Simulation summary

| compound | symmetry | case | observed | method | remark | result |
|---|---|---|---|---|---|---|
| Gd2OSe2 | Pnma | T/K = 300 | - | r2SCAN | - | median free path ℓ of the phonons that carry heat 24 nm; median group velocity of heat-carrying phonons 1.9 km/s; median relaxation time of heat-carrying phonons 12 ps |
| KBa3NbO6 | R-3c | T/K = 600 | - | r2SCAN | - | intragranular κ_lat along the a axis (grain size 100 nm) 1.3 W/m·K; single-grain lattice thermal conductivity κl (b axis, 100 nm grain) 1.3 W/m·K; intragranular κ_lat along the c axis (grain size 100 nm) 1.4 W/m·K |
| Ca5Sb3F | I4/mcm | hole transport | - | r2SCAN+SOC | The undoped crystal's own electrons and holes change the coefficient by 10 μV/K or more up to 10¹⁹ per cm³ at 900 K, and the second set's often at heavier doping and lower temperature too. Those values hang on the gap, and on giving electrons and holes the same relaxation time. r2SCAN usually makes a gap too narrow. HSE06 gives these bands a gap of 0.81 eV | maximum PF/τ at 300 K with a Seebeck coefficient of at least 100 μV/K in magnitude 2.8 ×10¹⁰ W/(m K² s); maximum PF/τ at 600 K with a Seebeck coefficient of at least 100 μV/K in magnitude 9.6 ×10¹⁰ W/(m K² s) |
| BeP2O6 | P2_1/c | T/K = 300 | - | r2SCAN | - | median free path ℓ of the phonons that carry heat 7.2 nm; median group velocity of heat-carrying phonons 3.0 km/s; median relaxation time of heat-carrying phonons 3.0 ps |
| stannite-type Cu2CdSnSe4 | - | T/K = 300 | - | r2SCAN | - | phonon frequency below which 50% of the heat is carried 25 cm^-1; phonon frequency below which 90% of the heat is carried 66 cm^-1 |
| NaZn(CO3)(OH) | Pc | - | - | r2SCAN | - | largest component of the Pockels tensor 3.36 pm/V; maximum n³r 14.3 pm/V; max. EO figure of merit n³r/εr (εr parallel to the field) 1.88 pm/V |
| NdMgPt | P-62m | - | - | r2SCAN | - | (1/ρ)(dρ/dT) at 300 K 0.35 % per K; electrical resistivity at 77 K 13 μΩ cm; lowest 8 nm nanowire resistivity among the three axes at 300 K 46 μΩ cm; current-weighted electron mean free path at 300 K 3.1 nm; Drude scattering time τ at 300 K 6.5 fs; Wiedemann–Franz estimate of κe at T = 300 K 12 W/m·K |
| Cu2CdSiSeS3 | Cm | - | - | r2SCAN | - | rate of change of the top mode's frequency with pressure 8.0 cm-1/GPa; Grüneisen constant of the highest-frequency vibration 1.25; γ_min for phonon modes with ω ≥ 50 cm-1 -1.9; bulk modulus B 77 GPa |
| ZrSi2 | Cmcm | Si 2p3/2 core level | - | HSE06 | - | BE relative to EF 99.41 eV |
| half-Heusler ErPtSb | - | hole transport | - | r2SCAN+SOC | The undoped crystal's own electrons and holes change the coefficient by 10 μV/K or more up to 10¹⁸ per cm³ at 300 K, up to 10¹⁹ at 600 K and up to 10¹⁹ at 900 K, and the second set's often at heavier doping and lower temperature too. Those values hang on the gap, and on giving electrons and holes the same relaxation time. In the DFT code and without spin-orbit coupling, HSE06 gives these bands a gap of 0.67 eV | maximum PF/τ at 600 K with a Seebeck coefficient of at least 100 μV/K in magnitude 11 ×10¹⁰ W/(m K² s); maximum PF/τ at 900 K with a Seebeck coefficient of at least 100 μV/K in magnitude 22 ×10¹⁰ W/(m K² s) |
| orthorhombic Cr2Mo3O12 | Pbcn | - | - | r2SCAN+U and HSE06 | - | frequency of the most intense IR-active phonon 831 cm^-1; IR intensity of the most intense mode 3763 km/mol; IR intensity summed over all modes 19032 km/mol; max. polar LO freq. 1013 cm^-1 |
| CaPd(BO3)2 | R-3 | hole transport | - | HSE06+SOC | - | 900 K Seebeck coefficient when doped to 1e+18 carriers per cubic centimeter 867 μV/K; 900 K Seebeck coefficient when doped to 1e+19 carriers per cubic centimeter 669 μV/K; 900 K Seebeck coefficient when doped to 1e+20 carriers per cubic centimeter 471 μV/K; 900 K Seebeck coefficient when doped to 1e+21 carriers per cubic centimeter 273 μV/K |
| Sc2In4O9 | P-3c1 | - | - | r2SCAN | - | average on-site force constant of Sc 242 N/m; average on-site force constant of In 261 N/m; average on-site force constant of O 184 N/m |
| Cu2Ga2TeS3 | C2 | - | - | r2SCAN | - | static dielectric constant κ 11.1 |
| ordered Cd0.5Zn0.5Se | P3m1 | - | - | r2SCAN | - | Kurtz–Perry effective second-harmonic generation coefficient dKP 15.4 pm/V; d_max for E(2ω) ∥ E(ω) 37.0 pm/V; Miller coefficient 0.097 pm/V |
| NaOCN | R3m | - | refractive index 1.629 (powder, at 589 nm, along c, grain immersion) | HSE06 | - | electronic dielectric constant 2.12; refr. index 1.46; optical birefringence 0.247; R (below Eg) 0.034; optical polarizability 3.61 Å³ per formula unit |
| BiFeO4 | I41md | at 300 K | - | r2SCAN+U | - | phonon thermal conductivity along the a axis 10 W/m·K; LTC along the b-axis 10 W/m·K; κ_lat (c axis) 13 W/m·K |
| RbSb2 | C2/m | electrons | - | HSE06+SOC | - | maximum power factor per unit relaxation time (PF/τ) at 300 K 13 ×10¹⁰ W/(m K² s); maximum power factor per unit relaxation time (PF/τ) at 600 K 39 ×10¹⁰ W/(m K² s); maximum power factor per unit relaxation time (PF/τ) at 900 K 63 ×10¹⁰ W/(m K² s) |
| NiSi2P3 | Imm2 | - | - | r2SCAN | - | ρa(300 K) 22 μΩ cm; ρb(300 K) 44 μΩ cm; resistivity ρc at T = 300 K 51 μΩ cm |
| matlockite (PbClF) | - | - | refractive index 2.1 (matlockite, at 589 nm) | HSE06 | - | electronic dielectric constant 4.14; refr. index 2.03; optical birefringence 0.127; R (below Eg) 0.116; optical polarizability 7.48 Å³ per formula unit |
| Ga4BiAs3 | Amm2 | - | - | r2SCAN+SOC | The undoped crystal's own electrons and holes change the coefficient by 10 μV/K or more up to 10¹⁹ per cm³ at 300 K, up to 10²⁰ at 600 K and up to 10²⁰ at 900 K, and the second set's often at heavier doping and lower temperature too. Those values, of which some even have their sign reversed, hang on the overlap, and on giving electrons and holes the same relaxation time. r2SCAN can close a real gap. HSE06 gives these bands a gap of 0.04 eV | relaxation-time-normalized electrical conductivity of the undoped crystal parallel to the c axis at 300 K 1.5 ×10¹⁸ per Ω m s; relaxation-time-normalized electrical conductivity of the undoped crystal parallel to the c axis at 600 K 4.0 ×10¹⁸ per Ω m s; relaxation-time-normalized electrical conductivity of the undoped crystal parallel to the c axis at 900 K 7.3 ×10¹⁸ per Ω m s |
| Mn3Ni2 | P4/mmm | - | - | r2SCAN | - | average on-site force constant of Mn 137 N/m; average on-site force constant of Ni 141 N/m |
| ordered Cs0.5Li0.5Cl | P4/nmm | - | - | r2SCAN+rVV10 | - | average Cs vibrational frequency ωav 60 cm^-1; average Li vibrational frequency ωav 274 cm^-1; average Cl vibrational frequency ωav 131 cm^-1 |
| MnP-type RhSi | - | negative charge carriers (e⁻) | - | r2SCAN+SOC | The undoped crystal's own electrons and holes change the coefficient by 10 μV/K or more up to 10²¹ per cm³ at 300 K, up to 10²¹ at 600 K and up to 10²¹ at 900 K, and the second set's often at heavier doping and lower temperature too. Those values hang on the overlap, and on giving electrons and holes the same relaxation time. HSE06 gives these bands no gap | 300 K Seebeck coefficient when doped to 1e+18 carriers per cubic centimeter -16 μV/K; 300 K Seebeck coefficient when doped to 1e+19 carriers per cubic centimeter -16 μV/K; 300 K Seebeck coefficient when doped to 1e+20 carriers per cubic centimeter -15 μV/K; 300 K Seebeck coefficient when doped to 1e+21 carriers per cubic centimeter -10 μV/K |